As measured, CsGeI3 (R3m) has a band gap of 1.6 eV. Calculations on cubic CsGeI3 (space group Pm-3m) with HSE06@PBE yield a theoretical energy gap of 0.92 eV.
Calculations on tetragonal Hf$_2$YKO$_6$ (space group P4/mmm) (lattice parameters set to KLaHf$_2$O$_6$ values) with revTPSS yield a theoretical energy gap of 3.16 eV.
With r2SCAN, we obtain for orthorhombic ZrMoN$_2$ (space group Pnnm) a theoretical energy gap of 0.00 eV.
Calculations on monoclinic Ti$_3$HfO$_8$ (space group P2) (uniaxial strain ∥ [001]: +2%) with GFN1-xTB (tight binding) yield a theoretical energy gap of 1.76 eV.